DFT results

- Cs2NiI4 (P4/mmm): r2SCAN+U+rVV10 volume 50.1 Å³/atom
- Ba5P3 (C2/m): r2SCAN+rVV10 volume 35.2 Å³/atom
- Sr5Ga2N4 (Cmce): r²SCAN volume 21.1 Å³/atom
- Cs2BiF6 (Fm-3m): r²SCAN volume 22.6 Å³/atom
- LiPb2CeSe4 (P2/m): r2SCAN+rVV10 volume 27.2 Å³/atom
- Y3IrTe2 (Immm): r2SCAN+rVV10 volume 27.5 Å³/atom
- Li2V2SeS3 (P3m1): r²SCAN volume 15.6 Å³/atom
- La3PN (P2_1/m): r2SCAN+rVV10 volume 29.9 Å³/atom
- Y6IO12 (R-3): r²SCAN volume 13.8 Å³/atom
- La6PtCl11 (C2/m): r2SCAN+rVV10 volume 27.8 Å³/atom
- MnRuP (Pm): r²SCAN volume 12.9 Å³/atom
- Heusler Rh2CuSn (Fm-3m): MS2 volume 14.4 Å³/atom; vs expt.: volume 14.51 Å³/atom (diffraction)
- Tl2Hg2NiCl8 (C2/m): r2SCAN+U+rVV10 volume 25.8 Å³/atom
- Sr4PSe2 (Cmcm): r2SCAN+rVV10 volume 32.3 Å³/atom
- Sr7Ca2 (P-31m): r²SCAN volume 54.0 Å³/atom
- Y4CTe2 (C2/m): r2SCAN+rVV10 volume 24.8 Å³/atom
- LiPbCu2Cl6 (C2): r2SCAN+U+rVV10 volume 23.5 Å³/atom
- La2Y3N4 (C2/m): r²SCAN volume 17.9 Å³/atom
- Mn3As (I4/mmm): r²SCAN volume 14.0 Å³/atom
- Heusler Ru2HfSn: MS2 volume 16.2 Å³/atom
- Na3MnH6 (Fm-3m): r²SCAN volume 10.7 Å³/atom
- La6CP2 (P2_1/c): r2SCAN+rVV10 volume 27.9 Å³/atom
- Cs2RbNp2O7 (P21): r²SCAN volume 18.7 Å³/atom
- Cs6I5 (C2/m): r2SCAN+rVV10 volume 61.3 Å³/atom
- Sr8MgAl2 (Immm): r²SCAN volume 40.9 Å³/atom
- La6RhBr10 (P-1): r2SCAN+rVV10 volume 35.2 Å³/atom
- Ba2YbTaO6 (R-3): r²SCAN volume 14.8 Å³/atom; vs expt.: Ba2YbTaO6 (Fm-3m): volume 14.77 Å³/atom (diffraction)
- K3O (R-3): r2SCAN+rVV10 volume 39.6 Å³/atom
- Ti2O3 (C2/c): r2SCAN+U volume 10.9 Å³/atom; vs expt.: Ti2O3 (R-3c): volume 10.44 Å³/atom (diffraction)
- rhombohedral V2O3: LDA volume 8.9 Å³/atom; vs expt.: volume 9.86 Å³/atom (diffraction)
- K2CeBiTe4 (P2/m): r2SCAN+rVV10 volume 37.1 Å³/atom
- Ba5ReN5 (C2/m): r2SCAN+rVV10 volume 25.7 Å³/atom